Computed values

- zircon-type TbCrO$_4$: DFT-PBE (remark: 4f moments left out) largest atom-resolved magnetic moment 0.74 μ_B, J$_s$ 0.14 T, spin polarization ratio at the Fermi energy (absolute value) 100 %, ferromagnetic stabilization energy relative to the lowest competing magnetic order 13 meV per magnetic atom [observed: TbCrO4 (I41/a): ordered moment 8.97 μB (for Tb, at 2 K, by neutron diffraction, on a powder)]